Simulation summary

AgC2N3 in Cmcm; PET-MAD-S 1.6+D3(BJ) (machine-learned potential) (remark: without LO-TO splitting); highest Γ-point phonon frequency 2330 cm-1
ScPt2Ag in P4/mmm; PET-MAD-S 1.6 (machine-learned potential) (remark: without LO-TO splitting); highest Γ-point phonon frequency 210 cm-1
KRuO3 in R-3; MACE-MPA-0 (machine-learned potential) (remark: without LO-TO splitting); highest Γ-point phonon frequency 559 cm-1
Ni3Co4Pt3 in P3m1; MACE-MPA-0 (machine-learned potential) (remark: without LO-TO splitting); highest Γ-point phonon frequency 267 cm-1
Pd5Ag2Se in I4mm; r²SCAN (remark: without LO-TO splitting); highest Γ-point phonon frequency 232 cm-1
Hf2RuGe2 in P4/mbm; PET-OMat-S (machine-learned potential) (remark: without LO-TO splitting); highest Γ-point phonon frequency 277 cm-1
Y3Pd3CdIn2 in Amm2; PET-OMat-S (machine-learned potential) (remark: without LO-TO splitting); highest Γ-point phonon frequency 163 cm-1
Ir3Pt9Al4 in Amm2; SevenNet-l3i5 (machine-learned potential) (remark: without LO-TO splitting); highest Γ-point phonon frequency 348 cm-1
Cs2HfO3 in P21/c; r2SCAN+D3(BJ) (remark: without LO-TO splitting); highest Γ-point phonon frequency 784 cm-1
Sr2Cu2CdO2Se2 in I4/mmm; MACE-MPA-0 (machine-learned potential) (remark: without LO-TO splitting); highest Γ-point phonon frequency 580 cm-1
vacancy-ordered double perovskite Cs2TeCl6; GGA-PBEsol (remark: without LO-TO splitting); highest Γ-point phonon frequency 278 cm-1; vs measured: highest zone-centre phonon 289 cm⁻¹ (single crystal, Raman)
Al6NAs5 in R3; MACE-MPA-0 (machine-learned potential) (remark: without LO-TO splitting); highest Γ-point phonon frequency 483 cm-1
C4H10N2O4 in P212121, at 8 GPa; HSE06+D3(BJ) (remark: without LO-TO splitting); highest Γ-point phonon frequency 3654 cm-1
Ti4Si2CN in P-3m1; MACE-MPA-0 (machine-learned potential) (remark: without LO-TO splitting); highest Γ-point phonon frequency 552 cm-1
Sc3Ni2Ag3 in P-62m; GGA-PBEsol (remark: without LO-TO splitting); highest Γ-point phonon frequency 228 cm-1
Ti4MoPt3 in P4/mmm; PET-OMat-S (machine-learned potential) (remark: without LO-TO splitting); highest Γ-point phonon frequency 307 cm-1
MgZn3SeTe3 in P3m1; GGA-PBEsol (remark: without LO-TO splitting); highest Γ-point phonon frequency 292 cm-1
TaCu in P4/nmm; MACE-MPA-0 (machine-learned potential) (remark: without LO-TO splitting); highest Γ-point phonon frequency 206 cm-1
SrHfTeO6 in P312; N12 (remark: without LO-TO splitting); highest Γ-point phonon frequency 686 cm-1
VRuCoAl in P4mm; GGA-PBEsol (remark: without LO-TO splitting); highest Γ-point phonon frequency 394 cm-1
HfSeHBr in R3m; rev-vdW-DF2 (remark: without LO-TO splitting); highest Γ-point phonon frequency 1230 cm-1
C3H5N3O8 in Cmc2_1, under 8 GPa; rVV10 (remark: without LO-TO splitting); highest Γ-point phonon frequency 3190 cm-1
Zn3Hg2STe4 in R3m; Stillinger-Weber (force field) (remark: without LO-TO splitting); highest Γ-point phonon frequency 385 cm-1
C5H8NO3PS in P2_1/c, under 3 GPa; HSE06+D3(BJ) (remark: without LO-TO splitting); highest Γ-point phonon frequency 3266 cm-1